At the r2SCAN+SOC level, HgBeC4N4S4 in I-4 shows a hole mass (harmonic mean over directions) of 2.794 m_e.
According to DFT (PBEsol), Ag2ZnSiS4 in Pc (-1.5% biaxial strain in the (010) plane) has an energy relative to the unstrained cell of 2.962 meV/atom and a mean in-plane stress, positive in tension of -1.568 GPa.
According to QSGW, MgZnSe2 (magnesium zinc selenide) in P-4m2 (sheared by +2.25% between the [100] and [001] axes) has a calculated band gap of 3.7 eV.
At the DFT (PBEsol) level, Hg4SiGe3 in R3m (remark: without LO-TO splitting) shows a top optical phonon of 417 cm⁻¹.
At the r2SCAN meta-GGA level, KLaZr2O6 (potassium lanthanum zirconium oxide) in Imm2 shows a volume of 14 Å³ per atom.
According to DFT (PBEsol), MnCo2AuN (manganese cobalt gold nitride) in P4/mmm has a transverse speed of sound in a polycrystal of 2.842 km/s and an elastic Debye temperature of 424.0 K.
According to HSE12s+SOC, InAl3N3As in R3m has a density of states within about 0.2 eV of the Fermi level of 0.071 states/eV per atom.
At the rVV10 level, AlAsSiSe in P3m1 (ε = +2% along [11-20], all other strain components zero) shows a calculated smallest direct gap of 0.681 eV.
At the r2SCAN meta-GGA level, BaSrIn4O8 (barium strontium indium oxide) in Pm shows a mean electronic relative permittivity of 3.860 and a long-wavelength refractive index (mean over directions) of 1.965.
According to r2SCAN meta-GGA, the Sr-Mg-Ag-Sn compound SrMgAgSn2 in I-4m2 (-3% [001] uniaxial strain) has a lowest optical phonon at the zone centre (negative if imaginary) of 33.62 cm⁻¹.
According to DFT-LDA, germylsodium in R3m has a volume of 14 Å³ per atom.
At the DFT (PBEsol) level, Cs3La3S3Te2Se in Cm shows an energy of formation of -1.7 eV per atom.
According to SevenNet-l3i5+D3(BJ) (machine-learned potential), CsRb3S2 (cesium rubidium sulfide) in P-4m2 has an energy of formation of -1.1 eV per atom.
According to r2SCAN+rVV10, Sn3Pb6Si (tin lead silicide) in R3m has a density of states within about 0.2 eV of the Fermi level of 0.205 states/eV per atom.
According to r2SCANh, 1T-hafnium diselenide in P-3m1 (sheared by +3.6% between the [1-100] and [11-20] axes) has a calculated band gap of 1.1 eV. As measured, unstrained HfSe2 (P-3m1) has a band gap of 1.1 eV.
According to DFT (PBEsol), In4Ga2P3Sb3 in Pmm2 has a lowest optical phonon at the zone centre (negative if imaginary) of 29.19 cm⁻¹, a mean lattice thermal conductivity at 300 K of 6.776 W/(m K) and a mean lattice thermal conductivity at 300 K with a single isotope of each element of 6.816 W/(m K).
According to DFT (PBEsol), Zr4AlSiN2 in P-6m2 (remark: without LO-TO splitting) has a top optical phonon of 533 cm⁻¹.
At the MS-B86bl level, the Ba-Ca-La-Ni compound BaCa2LaNi in P4/mmm (remark: doubtful: it includes the strain energy of another functional's geometry) shows an energy of formation of 0.0 eV per atom.
At the DFT (PBEsol) level, Y2InCu3O6 in C2/m (at 8 GPa) (remark: without LO-TO splitting) shows a top optical phonon of 711 cm⁻¹.
At the GW (G0W0 from HSE06) level, CsRb5Au2Br4 (cesium rubidium gold bromide) in C2/m shows a calculated band gap of 5.6 eV.
At the SevenNet-0 (machine-learned potential) level, BaCuGe3 in I4mm shows a volume of 22 Å³ per atom.
According to r2SCAN+D3(BJ)-ATM, Cu2GeS2Se in Imm2 (-1% (001) biaxial strain) has an energy relative to the unstrained cell of 1.156 meV/atom and a mean in-plane stress, positive in tension of -0.981 GPa.
At the HSE06 hybrid DFT level, Rb2LiMoF6 in Fm-3m shows a volume of 15 Å³ per atom.
At the PET-OMAD-S (machine-learned potential) level, Mg3PbSe4 in I-42m shows a shear modulus (Hill average) of 5.42 GPa, a Young's modulus (Hill average) of 15.54 GPa, an elastic constant C11 of 50.62 GPa, an elastic constant C12 of 36.64 GPa, an elastic constant C13 of 34.00 GPa and an elastic constant C33 of 49.42 GPa.
At the DFT (PBEsol) level, CdZn3O4 (cadmium zinc oxide) in P-4m2 (ε = +1% along [001], all other strain components zero) shows a lowest optical phonon at the zone centre (negative if imaginary) of 64.47 cm⁻¹.
According to MACE-MPA-0+D3(BJ) (machine-learned potential), InGaSSe in Cm (-2.25% (001) biaxial strain) has an energy relative to the unstrained cell of 2.904 meV/atom and a mean in-plane stress, positive in tension of -0.947 GPa.
At the PET-OMAD-S (machine-learned potential) level, Ga2AlP2N in I-4m2 shows a shear modulus (Hill average) of 50.80 GPa, a Young's modulus (Hill average) of 130.9 GPa, an elastic constant C11 of 180.4 GPa, an elastic constant C12 of 44.91 GPa, an elastic constant C13 of 82.59 GPa and an elastic constant C33 of 144.2 GPa.
At the HSEsol level, lithium monoboride in P6_3/mmc shows a calculated band gap of 0.0 eV.
According to r2SCAN+D3(BJ)-ATM, Zn7S6Te in Imm2 has a volume of 20 Å³ per atom.
At the r2SCAN+D3(BJ) level, Sn2TiS3Se3 in P3m1 shows an energy of formation of -0.8 eV per atom.
At the HSE06 hybrid DFT level, Sn2GeSi in P-4m2 (at 2 GPa) shows a calculated smallest direct gap of 0.831 eV.
At the PET-OMAD-S+D3(BJ) (machine-learned potential) level, InSbSSe2 in P3m1 (sheared by +4.5% between the [11-20] and [1-100] axes) shows an energy relative to the unstrained cell of 4.308 meV/atom and a shear stress of 1.257 GPa.